DFT results

Compound & Space group & System & Theory & Result & experimental value \\
\hline
triclinic KCO$_2$F & P1 & - & r²SCAN & theoretical band gap 6.09 eV & - \\
tetragonal Ti$_7$InH$_4$ & P4/mmm & - & PBEsol & E$_f$ -0.34 eV atom⁻¹ & - \\
monoclinic MoO$_3$·2H$_2$O & P2$_1$ & - & at 0 K, r²SCAN+rVV10 & maximum r$_{ij}$^S 30.22 pm/V; maximum clamped electro-optic figure of merit n³r 250.9 pm/V; best-direction ratio of clamped n³r to the dielectric constant along the field 16.76 pm/V & - \\
Ti3AlH & Pm-3m & - & isotropic Eliashberg theory in PBEsol & isotropic Eliashberg T$_c$ 3.1 K & - \\
Ti3In4 & P4/mbm & - & r²SCAN & theoretical density 6.73 g/cm³; formation energy ΔE$_{cp}$ relative to the most competing phases 125 meV atom⁻¹; cohesive energy (E$_{coh}$) 3.51 eV atom⁻¹; Fermi-level density of states 0.45 per eV per atom & - \\
hexagonal CsPd$_4$Bi$_5$ & P$\bar{6}$m2 & wavelength: 633, thickness: 10 & r²SCAN+rVV10 & minimum plasma energy over polarizations 1.36 eV; intermediate principal plasma energy normalized to the largest 1; reflectivity R(λ = 633 nm) 72 %; LSPR quality factor −ε′/ε″ (λ = 633 nm) 0.93; L* value 85; redness (a*) 3 & - \\
trigonal KLiSiF$_6$ & P$\bar{3}$1c & - & r²SCAN+rVV10 & net magnetization 0.00 μB/atom & - \\
rhombohedral AgSiP & R3m & - & HSE06 & static dielectric constant ε$_0$ 11.2 & - \\
Sr2GaNbO6 & R-3 & - & r²SCAN+rVV10 & V/N 12.2 Å³/atom & - \\
potassium lutetium tetrafluoride & Cmcm, orthorhombic & - & r²SCAN, of the electrons alone, at long wavelengths & index of refraction 1.390; optical birefringence 0.002 & - \\
orthorhombic BiBr$_3$ & Pnnm & - & r²SCAN+D4 & electron effective mass for density of states calculations 2.40 m_0; minimum energy separation to the next conduction band for states near the CBM 0.00 eV; m*$_e$ along the lightest axis 0.53 m_0; maximum directional electron effective mass 2.66 m_0; energy separation to the next conduction band at the CBM 0.13 eV; hole DOS mass 2.14 m_0 & - \\
orthorhombic SrCa$_2$CdO$_4$ & Cmmm & - & HSE06 & theoretical band gap 4.04 eV & - \\
KBa2NbS4F2 & P-1 & - & r²SCAN+rVV10 & bulk elastic modulus 26 GPa & - \\
monoclinic MoO$_3$ & Cm & - & r²SCAN+D4 & V/N 16.0 Å³/atom & MoO3 (Pnma): volume = 12.69 Å³/atom (diffraction) \\
orthorhombic Cs$_2$PbBi$_2$ & Ibam & - & r²SCAN+rVV10 & net magnetization 0.00 μB/atom & - \\
elpasolite Cs2NaBiBr6 & - & - & r²SCAN+rVV10 & electron effective mass for density of states calculations 1.22 m_0; m*$_e$ along the lightest axis 0.47 m_0; maximum directional electron effective mass 0.47 m_0; energy separation to the next conduction band at the CBM 1.19 eV; hole DOS mass 7.51 m_0; minimum eigenvalue of the hole effective-mass tensor 2.35 m_0 & - \\